DFT results

| Compound | Symmetry | Case | experiment | Functional | Work function [eV] |
|---|---|---|---|---|---|
| 6R-TaS2 | R3m | (0001) surface, ending in S over Ta, S, S, Ta and S | TaS2 (P63/mmc): work function 5.6 eV | r2SCAN+rVV10 | 5.2 |
| (111) TiRuRhGa surface | #216 | Ga-terminated, with Ru beneath | - | r2SCAN | 4.9 |
| L12 TaIr3 | Pm-3m | (110) surface, ending in half a plane of Ir over TaIr | - | r2SCAN | 4.4 |
| (011) W$_{3}$Mo surface | #71 | W-terminated, with W and W beneath | - | r2SCAN | 4.1 |
| (101) DyCoC surface | #131 | terminated by half a layer of Co, with Dy beneath | - | r2SCAN | 3.0 |
| (010) bilayer calcium ruthenate surface | #13 | terminated by 2 O, with O beneath | - | r2SCAN | 4.1 |
| (100) TmRuB$_{2}$ surface | #62 | Tm-terminated, with 2 B beneath | - | r2SCAN | 2.9 |
| NdRhSi2 | Cmcm | (010) surface, ending in half a plane of Si over Si | - | r2SCAN | 5.3 |